First-principles data

| Crystal | Space group | System | Theory | Remark | Result | measured |
|---|---|---|---|---|---|---|
| RbGaP | C2/m | (010) surface, 4.0 Å film | rMS-RPBEl | doubtful: it includes the strain energy of another functional's geometry | surface energy 0.20 J/m^2 | - |
| ordered In0.5Ga0.5As | R-3m, rhombohedral | Si_{Ga} center, 1/7 substitution | DFT-r2SCAN | - | DOS within ~0.4 eV of E_F 0.453 states/eV per atom | - |
| YRhAu2 | I4/mmm | - | DFT-r2SCAN | - | length of lattice vector a 4.010 Å; c lattice constant 9.041 Å | - |
| Ba4SrAu2O8 | I4/mmm | La substituting for Ba, 1 in 12 | SevenNet-l3i5 (machine-learned potential) | - | ΔE_sub -2.48 eV | - |
| ZrTiSe2Te2 | Pm | sheet, 2 layers | HSE06+D3(BJ) | - | electron work function 5.03 eV | - |
| BaGaPZn2 | I4mm, tetragonal | V_{P}^0 center, 25-site supercell, all Δμ = 0 relative to the elemental phases | DFT-PBEsol | - | formation energy 2.08 eV | - |
| I2Se2Zr | P-1, triclinic | - | HSE06+D3 | - | length of lattice vector a 7.306 Å; unit cell dimension b 7.345 Å; c lattice constant 7.984 Å; theoretical density 5.037 g cm⁻³; avg. NN distance r_NN 2.650 Å; average distance from Zr to its 9 nearest neighbors 2.931 Å | - |
| MnRh2Zr | P4/mmm, tetragonal | V_{Zr}^0 center, 32-atom simulation cell | DFT-r2SCAN | not the ground state | average outward relaxation of the first-neighbor shell around the defect -0.022 Å; maximum displacement of a host atom from its unrelaxed position 0.096 Å | - |
| Ni3AuZn2 | P4/mmm | (101) surface, 8.0 Å film | AM05 | doubtful: it includes the strain energy of another functional's geometry | surface energy 2.36 J/m^2 | - |
| BCo6Hf2 | P4/mmm, tetragonal | Co_{Hf}^0 center, 36-site supercell, all Δμ = 0 relative to the elemental phases | DFT-r2SCAN | doubtful | formation energy 2.04 eV | - |
| CN2NbTa2 (11-20) surface | P3m1, trigonal | film thickness 7.4 Å | optB88-vdW | doubtful: it includes the strain energy of another functional's geometry | surface energy 3.24 J/m^2 | - |
| Al8P5Sb3 | Amm2 | neutral P vacancy (site 1 of 4), 32-atom cell, from the pure elements | DFT-PBEsol | doubtful | formation energy 3.88 eV | - |
| Cu3SbTe4 (100) surface | I-42m, tetragonal | film thickness 9.0 Å | DFT-r2SCAN | - | avg. NN distance r_NN 2.559 Å; slab thickness between the outermost nuclei 8.912 Å; smallest interatomic separation 2.487 Å | - |
| CoMn2O4S2 | Cm, monoclinic | - | rVV10 | - | magnetic moment per atom 0.56 μB/atom | - |
| Ge2Bi2Se5 | - | sheet | DFT-PBEsol | - | electron affinity (EA) 4.88 eV | - |
| CoInNiZr | F-43m, cubic | - | DFT-r2SCAN | - | DOS within ~0.4 eV of E_F 0.287 states/eV per atom; degree of spin polarisation around E_F 39.33 %; largest on-site spin moment 1.598 μ_B | - |
| AgCNO | Cmcm, orthorhombic | - | HSE06+D3(BJ) | - | calculated widest band gap in the vicinity of the Fermi level 3.480 eV; calculated highest occupied to lowest unoccupied eigenvalue gap 3.480 eV | optical gap = 4.0 eV (optical) |
| Al4CuRu | I4/mmm, tetragonal | - | optB88-vdW | - | DOS within ~0.4 eV of E_F 0.487 states/eV per atom | - |
| Cu3La3PtY | Pmm2, orthorhombic | - | MACE-MPA-0 (machine-learned potential) | - | formation energy -0.45 eV atom⁻¹ | - |
| SiGeS2 | Cm | - | RPA@r2SCAN | - | ΔH_mix relative to SiS (Cmc21) and GeS (Cmc21) 10.42 meV/atom | - |
| MnO4Ti | P2_1/c, monoclinic | V_{Ti}^0 center, 36-atom simulation cell | r2SCAN+rVV10 | - | net spin magnetization integrated over the cell 4 μ_B; largest on-site spin moment 2.497 μ_B | - |
| AlBa3N3 | P6_3/m, hexagonal | - | PET-OMat-S (machine-learned potential) | - | formation energy -0.71 eV atom⁻¹ | - |
| Ge4Rh (10-10) surface | P3_121, trigonal | film thickness 14.3 Å | DFT-r2SCAN | - | DOS within ~0.2 eV of E_F 0.299 states/eV per atom | - |
| C2N3Nb2Ta3 | P3m1, trigonal | C_{N}^0 center (next to 6 Nb), 40-site supercell, all Δμ = 0 relative to the elemental phases | DFT (LDA) | doubtful: it includes the strain energy of another functional's geometry | formation energy 3.03 eV | - |
| HfO6SiSn2 | R3, rhombohedral | freestanding sheet, 2L | optB88-vdW | doubtful | ionization potential (IP) 4.91 eV | - |
| ordered TaW1.5Mo1.5 | Pmm2, orthorhombic | Nb_{Mo} center (next to 4 Mo, 2 Ta and 2 W), 1/12 substitution | DFT-HSE06 | - | DOS within ~0.4 eV of E_F 0.384 states/eV per atom | - |
| Co3Fe4 (100) surface | I4/mmm, tetragonal | film thickness 7.0 Å | DFT (LDA) | doubtful: it includes the strain energy of another functional's geometry | surface energy 3.53 J/m^2 | - |
| PdNi2Ge2 | Pm | (010) surface, 9.2 Å film | DFT-HSE06 | - | electron work function 4.71 eV | - |
| Al3As2B3P4 | Cm, monoclinic | In_{Al} center (site 1 of 3), 1/6 substitution | DFT-HSE06 | - | calculated widest band gap in the vicinity of the Fermi level 0.877 eV; calculated highest occupied to lowest unoccupied eigenvalue gap 0.877 eV | - |
| As4La2Ni3Pd | P-4m2, tetragonal | Pd_{Ni}^0 center (4-fold site), 30-site supercell, all Δμ = 0 relative to the elemental phases | r2SCAN+rVV10 | doubtful: it includes the strain energy of another functional's geometry | formation energy -0.67 eV | - |
| ordered Hf0.25Zr0.75N (110) surface | P4/mmm, tetragonal | film thickness 11.4 Å | PET-OMAD-S (machine-learned potential) | - | surface energy 1.43 J/m^2 | - |
| FeKMo2O8 | P-3m1, trigonal | - | PBEsol+SOC | - | largest on-site spin moment 3.985 μ_B; largest orbital moment magnitude on any atom 0.014 μ_B | - |